DFT results

SnGe (space group R-3m), under 0.5 GPa pressure by DFT-PBEsol → average volume per atom 28.5 Å³ per atom
Cs2AlVTe4 (space group C2) by DFT-r2SCAN → net magnetic moment μ 0.25 Bohr magnetons per atom
NbW (space group Fd-3m) by DFT-PBEsol → DOS near E_F (about ±0.2 eV) 0.617 states/eV per atom, Fermi-surface average of v_F 7.684 10⁵ m/s
Li₂InGaO₄ (space group I-4), under 3 GPa pressure by B3PW91 → calculated smallest direct gap 4.266 eV
PbNb₂GaSb₂ (space group P-4m2) by DFT-r2SCAN → mass per unit volume 9.323 g/cm^3, average distance from each atom to its closest neighbor 2.859 angstrom, unit-cell edge length a 3.849 angstrom, cell length c 8.492 angstrom, mean Pb-site bond distance (CN = 8) 2.831 angstrom
W₅Cu (space group Cmmm) by DFT-PBEsol → average volume per atom 15.2 Å³ per atom
Mn4PtNi (space group Cmmm) by DFT-PBEsol (remark: doubtful) → mass per unit volume 11.21 g/cm^3, average distance from each atom to its closest neighbor 2.512 angstrom, unit-cell edge length a 3.582 angstrom, lattice constant b 11.00 angstrom, cell length c 3.560 angstrom, mean Mn-site bond distance (CN = 12) 2.540 angstrom
ZrSn2S6 (space group R-3) by SCAN+rVV10 → hole eff. mass (directional harmonic avg.) 0.721 m₀
RhPtAl₂ (space group Cmmm), fixed RhNiAl₂ cell by HSE03 (remark: doubtful: it relaxed to a cell whose proportions differ from the given one's by over 8%; without LO-TO splitting) → ω_max(Γ) 392 cm-1
Ti₄SiSn (space group C2/m) by HSE12s → calculated energy band gap 0.00 eV
Pb₂HfSnO₆ (space group R3) by DFT-r2SCAN → hole eff. mass (directional harmonic avg.) 0.772 m₀
ZnTiTa (space group P4/nmm) by DFT-PBEsol (remark: without LO-TO splitting) → ω_max(Γ) 250 cm-1
beta-NaS (space group P63/mmc), +3% biaxial strain in the (0001) plane, other dimensions held by DFT-PBEsol → average distance from each atom to its closest neighbor 2.547 angstrom, shortest bond length from S to its first coordination sphere 2.159 angstrom, distance from S to its farthest first-shell neighbor 2.159 angstrom
CdHg₂Se₂Te (space group Cmc2₁) by PET-OMAD-S+D3(BJ) (machine-learned potential) → average volume per atom 29.4 Å³ per atom
InGaAl₂O₆ (space group R-3), uniaxial [0001] strain of +1% by PET-OMAD-S (machine-learned potential) → average lattice thermal conductivity at 300 K 8.381 W/mK, κ_L perpendicular to c at 300 K 9.186 W/mK, phonon thermal conductivity along the c-axis at 300 K 6.770 W/mK, isotopically pure lattice thermal conductivity κ_pure at 300 K, averaged over x, y and z 8.403 W/mK
ZrTiZn₄ (space group F-43m), (001)-plane biaxial strain: +1.5% by DFT-r2SCAN (remark: without LO-TO splitting) → ω_max(Γ) 281 cm-1
ZrTiNi₆ (space group Cmmm) by SOGGA → ΔE_f -0.41 eV/atom
Al₄P₃As (space group Amm2) by DFT-PBEsol (remark: without LO-TO splitting) → ω_max(Γ) 426 cm-1
HfNbNiSi₃ (space group Amm2) by DFT (LDA) → DOS near E_F (about ±0.2 eV) 0.479 states/eV per atom
orthorhombic platinum silicide (space group Pnma), (100)-plane biaxial strain: -1.5% by DFT-PBEsol → average volume per atom 14.7 Å³ per atom; vs observed: unstrained PtSi (Pnma): volume = 14.79 Å³/atom (diffraction)
BaSr (space group Cmmm) by MACE-MPA-0 (machine-learned potential) → average volume per atom 58.3 Å³ per atom
Ru2CoAl4 (space group R-3m), +2% uniaxial strain along [11-20] by DFT (LDA) → DOS near E_F (about ±0.2 eV) 0.504 states/eV per atom
MgCd₄O₅ (space group I4/m), +2% equibiaxial strain in (100), other strain components zero by DFT-HSE06 → calculated energy band gap 1.21 eV
ZnIn₂SSe₃ (space group P1) by DFT-PBEsol → hole eff. mass (directional harmonic avg.) 0.271 m₀, polycrystalline shear modulus in the Voigt-Reuss-Hill approximation 18.99 GPa, aggregate Young's modulus Y (VRH) 48.17 GPa, polycrystalline Poisson's ratio ν (Hill average) 0.268, speed of sound (longitudinal, polycrystalline) 3.393 km s⁻¹, transverse wave speed c_T in a polycrystalline solid 1.911 km s⁻¹
Al₄P₃Sb (space group Amm2), uniaxial [100] strain of -1.2% by PET-OMAD-S (machine-learned potential) → average volume per atom 22.3 Å³ per atom
Sc₃Hf₂AlRh₆ (space group Immm) by DFT-HSE06 → average volume per atom 16.2 Å³ per atom
KNaMg₂As₂ (space group P4mm) by PET-OMAD-S (machine-learned potential) → bulk modulus B 30 GPa
Cr₂AlB (space group P6₃/mmc), uniaxial [11-20] strain of -0.8% by r²SCAN+rVV10 → average volume per atom 11.1 Å³ per atom
IrAl2 (space group P-62m) by DFT-r2SCAN → DOS near E_F (about ±0.2 eV) 0.219 states/eV per atom
Ag2ZnSiSe2S2 (space group C2) by MS-PBEl → average volume per atom 22.8 Å³ per atom
B2 VRu (space group Pm-3m), uniaxial [111] strain of +3% by optB88-vdW → average volume per atom 13.8 Å³ per atom; vs observed: unstrained VRu (Pm-3m): volume = 13.37 Å³/atom (diffraction)
Ga₃AlN₄ (space group Amm2), uniaxial [001] strain of +1.5% by DFT-HSE06 → calculated energy band gap 3.45 eV; vs observed: Al0.25Ga0.75N (alloy, amorphous): optical gap = 4.1 eV (film, from transmission cutoff near 300 nm, UV-visible transmission)